compound & symmetry & case & functional & result & experiment \\
\hline
Ca2 La2 O5 & Cmce & - & HSE06 & atomic volume 14.7 Å³ per atom & - \\
MgSiAsP & I212121 & (013) surface & r2SCAN+rVV10 & γ$_{surf}$ 0.98 J m⁻² & - \\
PdCd & Pm-3m & - & r²SCAN & atomic volume 16.9 Å³ per atom & PdCd (P4/mmm): volume = 16.64 Å³/atom (diffraction) \\
Au1 Ba8 Sb5 & I$\bar{4}$ & neutral Ba monovacancy, Ba-rich & r2SCAN+rVV10 & defect formation energy 3.53 eV & - \\
Ge2 O6 Zr1 & P$\bar{3}$1m & - & HSE06 & calculated minimum vertical gap between the valence and conduction bands 5.50 eV & - \\
Ir1 O6 Sc3 & R$\bar{3}$ & interstitial F & the study of a defect (r2SCAN, against HSE06's band edges, with one trapped carrier's self-interaction removed) & E$_{f}$(defect) at E$_{F}$ = (E$_{V}$ + E$_{C}$)/2 for the most favorable chemical potentials 0.55 eV; interstitial formation energy at mid-gap (elemental reference) -2.75 eV & - \\
Nb2 O14 Ti5 & P4$_{2}$/mnm & neutral O monovacancy, O-rich & r²SCAN & defect formation energy 5.56 eV & - \\
Zr2Zn2In & Cmmm & - & r²SCAN & net magnetization 0.00 μB/atom & - \\
As1 Cu1 Ge1 S1 & Pmn2$_{1}$ & - & r²SCAN & net magnetization 0.00 μB/atom & - \\
Nb2AlB6 & P6/mmm & - & r2SCAN+rVV10 & atomic volume 9.0 Å³ per atom & - \\
Ge2 In1 O7 Tb1 & C2/c & - & r²SCAN & crystallographic density D$_{x}$ 5.89 g/cm3; energy above the convex hull of competing phases 21 meV per atom & - \\
Ba1 N3 Re1 & C2/c & - & r²SCAN & atomic volume 18.9 Å³ per atom & - \\